TlMnF4·H2O (C2/c): theory against experiment

### Volume
| source | value | notes |
|---|---|---|
| lab | 12.66 Å³/atom | diffraction |
| r2SCAN+U | 12.64 Å³/atom | calculated |